DFT results

MACE-MPA-0 (machine-learned potential) gives RbAg2CuS2 (space group I4/mmm) (remark: without LO-TO splitting) a maximum zone-center phonon frequency (no LO-TO splitting) of 416 cm⁻¹.

DFT-HSE06 gives CaB2ZrO6 (space group R-3c) a calculated direct band gap of 6.363 eV.

PET-OMat-S (machine-learned potential) gives Ti8Fe3Ni (space group P422) (remark: without LO-TO splitting) a maximum zone-center phonon frequency (no LO-TO splitting) of 306 cm⁻¹.

DFT-HSE06 gives BaGa2Te4 (space group Cccm) a lattice parameter a of 6.787 Å, a b-axis length of 12.15 Å, a lattice parameter c of 12.21 Å, a mass density of 5.193 g/cm3, an avg. NN distance r_NN of 2.770 Å and an average nearest-neighbor distance around Te (CN = 2) of 2.642 Å.

PBEsol+DMFT gives TaNi2Si2 (space group I4/mmm) a largest lasting magnetic moment of any d shell in the paramagnetic regime of 0.029 Bohr magnetons, a largest instantaneous d-shell magnetic moment of 0.944 Bohr magnetons and a mass enhancement factor of 1.103.

When TaV2 (Fd-3m) is measured, the volume is 15.29 Å³/atom (diffraction). SevenNet-l3i5 (machine-learned potential) predicts that TaV2 (space group I4/mmm) has an average volume per atom of 14.9 Å^3/atom.

DFT-HSE06 predicts that TiCrSn2O8 (space group Immm) has a calculated E_gap of 2.11 eV.

MACE-MPA-0 (machine-learned potential) predicts that Y2MnRe3Al4C2 (space group Fmmm) (using the Y2MnFe3Al4C2 cell parameters) (remark: without LO-TO splitting) has a maximum zone-center phonon frequency (no LO-TO splitting) of 1009 cm⁻¹.

DFT-HSE06 gives TaZn3 (space group P4/mmm) a B_0 of 118 GPa.

r2SCAN+SOC gives Cd4HgSSe4 (space group R3m) a formation energy from the elements of -0.67 eV atom⁻¹.

Experimentally, unstrained CsK2ScP2O8 (P-3m1) has a volume of 14.72 Å³/atom (293 K, diffraction). PET-OMAD-S (machine-learned potential) gives CsK2ScP2O8 (space group P-3m1) (+1.2% uniaxial strain parallel to [11-20]) an average volume per atom of 14.7 Å^3/atom.

r2SCAN+D3(BJ) predicts that Mg2Al2O5 (space group Ima2) (remark: without LO-TO splitting) has a maximum zone-center phonon frequency (no LO-TO splitting) of 853 cm⁻¹.